Simulation summary

Formula & Symmetry & System & Theory & Result & lab value \\
\hline
ordered In0.5Ga0.5As0.5Sb0.5 & Pmmm, no. 47 & - & PBEsol & average volume per atom 22 Å³/atom & - \\
Gd2Cu2S5 & P42/m & - & PET-OMat-S (machine-learned potential) & polycrystalline shear modulus in the Voigt-Reuss-Hill approximation 12.53 GPa; polycrystalline Young's modulus (Hill) 35.43 GPa; C11 96.52 GPa; C12 57.53 GPa; C13 40.40 GPa; C33 152.4 GPa & - \\
Ag6Al5Ti & Cmmm, no. 65 & - & PET-OMat-S (machine-learned potential) & lowest ω_opt(Γ) (< 0 if imaginary) 47.98 cm⁻¹ & - \\
Ru2NiAl3 & P4/mmm & - & MACE-MPA-0 (machine-learned potential) & average volume per atom 13 Å³/atom & - \\
GaIn2La3 & P-3m1, no. 164 & (11-20) biaxial strain, ε = -0.8% & MACE-MPA-0 (machine-learned potential) & total energy per atom referenced to zero strain 1.046 meV per atom; mean in-plane stress σ_∥ (positive = tensile) -0.720 GPa & - \\
ordered Cd0.25Hg0.5Zn0.25S & Ama2, no. 40 & - & MGGAC & theoretical electronic band gap 1.3 eV & - \\
zinc-blende cadmium(II) selenide & F-43m, no. 216 & +2.4% biaxial (110) strain at constant perpendicular cell length & HSE06 & CBM effective mass 0.10 m0 & CdSe (F-43m): electron mass 0.119 m_e (film, doped, 10.5 nm, 4.2 K, cyclotron resonance) \\
Te5Tl2 & C2/m, no. 12 & - & r2SCAN & average volume per atom 36 Å³/atom & - \\